rev-vdW-DF2 gives Sc2GeCl2 (R-3m) an E_f of -1.66 eV atom⁻¹.
SCAN gives NiGe2P3 (Cm) an E_f of -0.14 eV atom⁻¹.
DFT (r2SCAN) predicts that Sc3Ta2N5O2 (I4/mmm) has an E_f of -1.80 eV atom⁻¹.
RPA@r²SCAN predicts that KTaO3 (Pm-3m) (initial symmetry P4mm) has an E_f of -2.88 eV atom⁻¹. Experiment gives it a formation enthalpy of -2.919 eV/atom (perovskite, powder, calorimetry).
rMS-RPBEl predicts that Ta2Ti2WRu3 (P4mm) has an E_f of -0.47 eV atom⁻¹.
DFT (r2SCAN) predicts that EuTaO4 (C2/c) (remark: doubtful: it includes the strain energy of another functional's geometry) has an E_f of -3.30 eV atom⁻¹.
vdW-DF-C09 gives TiBi2FeO6 (R-3) an E_f of -1.89 eV atom⁻¹.
SOGGA11 gives ScFeGe (I4/mmm) (ferromagnetic) an E_f of -0.71 eV atom⁻¹.
DFT-PBEsol gives VFe3 (Pm-3m) (remark: doubtful) an E_f of -0.11 eV atom⁻¹.
PET-MAD-S 1.6 (machine-learned potential) predicts that AgCd2GaSe4 (Pm) has an E_f of -0.58 eV atom⁻¹.
SevenNet-0+D3(BJ) (machine-learned potential) gives CdHfF6 (P4/mmm) an E_f of -2.93 eV atom⁻¹.
SOGGA11 gives K4F3Br (Pmmm) an E_f of -2.24 eV atom⁻¹.
DFT-PBEsol gives SrMgF4 (Cmcm) an E_f of -3.69 eV atom⁻¹.
DFT (r2SCAN) gives Hf4GaGeC2 (P-6m2) an E_f of -0.90 eV atom⁻¹.
DFT-PBEsol predicts that BaPtBiO6 (P-31c) has an E_f of -1.31 eV atom⁻¹.
DFT-PBEsol predicts that W2Hf2C3 (C2/m) has an E_f of -0.60 eV atom⁻¹.